Calculated properties

1. YFeB (P4/nmm), (1 0 0) slab, film 12.3 angstroms in thickness: PBEsol density of states within about 0.2 eV of the Fermi energy 0.973 states/eV per atom, spin polarization ratio near the Fermi energy -15.21 %, largest local magnetic moment (spin contribution) 0.738 μ_B
2. IrSn2 (Fm-3m): vdW-DF3-opt1 density of states within about 0.4 eV of the Fermi energy 0.440 states/eV per atom
3. In2GaAl3Sb6 (Pmm2), neutral In vacancy, 48-atom cell: r2SCAN mean radial shift ⟨Δr⟩ of the defect's first neighbours (negative if inward) -0.368 Å, displacement d_max of the most displaced host atom 0.423 Å
4. ZrGe2N4 (Cc): SevenNet-0 (machine-learned potential) Hill shear modulus 59.62 GPa, isotropic Young's modulus in the Voigt–Reuss–Hill (VRH) scheme 151.2 GPa, polycrystalline Poisson's ratio ν (Hill average) 0.268
5. ordered In0.75Ga0.25Se0.75S0.25, zinc at the gallium position (Zn_Ga) (next to 1 In, 1 S and 2 Se) in a sheet, site fraction 1/4: PBEsol total magnetic moment per cell 1 μ_B, largest local magnetic moment (spin contribution) 0.115 μ_B
6. BaRhIrSn2 (I-4m2), (100) surface, 6.7 Å film: PBEsol calculated energy band gap 0.00 eV
7. SrNi2F6 (C2/m): r2SCAN total magnetic moment per atom 0.44 Bohr magnetons per atom
8. PtS2 (R-3m), two-dimensional crystal, 3L: GW (G₀W₀@r²SCAN) calculated energy band gap 2.01 eV [observed: PtS2 (1T layered, P-3m1): band gap 1.03 eV (few layers, film, 3.8 nm, 77 K, STS)]
9. Ga2Al5BAs8 (Fmm2), neutral Al-on-As antisite (site 1 of 4), 32-atom cell, from the pure elements: PBEsol (remark: doubtful) formation enthalpy 2.94 eV
10. CsKSeF6 (P312), neutral hydrogen interstitial defect (H_i), 27-atom host supercell: LDA total magnetic moment per cell 1 μ_B, largest local magnetic moment (spin contribution) 0.242 μ_B
11. Pt5Ge (C2/m), (1 1 0) slab, film 4.5 angstroms in thickness: PBEsol work function 5.57 eV
12. TiTaSn4 (I4/mcm): r2SCAN lattice constant a 6.934 Å, length of lattice vector c 11.26 Å
13. TbCuAs2 (P4/nmm), neutral terbium vacancy (V_Tb), 32-atom host supercell: PBEsol density of states within about 0.4 eV of the Fermi energy 1.675 states/eV per atom, spin polarization ratio near the Fermi energy -78.39 %, total magnetic moment per cell 41.98 μ_B, largest local magnetic moment (spin contribution) 5.942 μ_B
14. Ca6RuO8 (Fm-3m), vanadium at the ruthenium position, site fraction 1/4: r2SCAN lattice constant a 9.418 Å, mean dopant–neighbour distance over the 6 closest atoms 1.964 Å, relative change in mean atomic volume -0.220 %
15. CdGaSbTe (R3m): TASK calculated energy band gap 0.63 eV
16. CrWCN (P3m1): r2SCAN calculated energy band gap 0.00 eV
17. Zr5RuCo4 (P4/mmm), (1 1 0) slab, film 9.0 angstroms in thickness: HSE06 (remark: doubtful) work function 4.00 eV
18. MoVS3Se (Cm), two-dimensional crystal, 1 layer thick: r²SCAN+D3(BJ)+SOC density of states within about 0.2 eV of the Fermi energy 0.541 states/eV per atom
19. Al2SnTe (I-42d), neutral tin vacancy (V_Sn), relative to the pure elements, supercell of 32 atoms: PBEsol+D3 (remark: doubtful: it includes the strain energy of another functional's geometry) formation enthalpy 2.74 eV
20. Ca2BiAs (P4/mmm), (110) surface, 10.0 Å film: r²SCAN+SOC work function 3.76 eV
21. ordered Cd0.375Zn0.625Se0.5Te0.5 (R3m), sulfur at the selenium position (S_Se) (site 4 of 4), site fraction 1/12: LDA calculated energy of the lowest unoccupied state relative to the highest occupied state 0.000 eV
22. fergusonite GdNbO4: r²SCAN+SOC largest local magnetic moment (spin contribution) 6.698 μ_B, largest single-atom μ_orb (magnitude) 0.007 μ_B
23. Co2RuPdCu3 (Fmm2): MACE-MPA-0 (machine-learned potential) V/N 12.5 Å³ per atom
24. ordered MgGeSb0.5AsP0.5 (C2): LDA formation enthalpy -0.20 eV/atom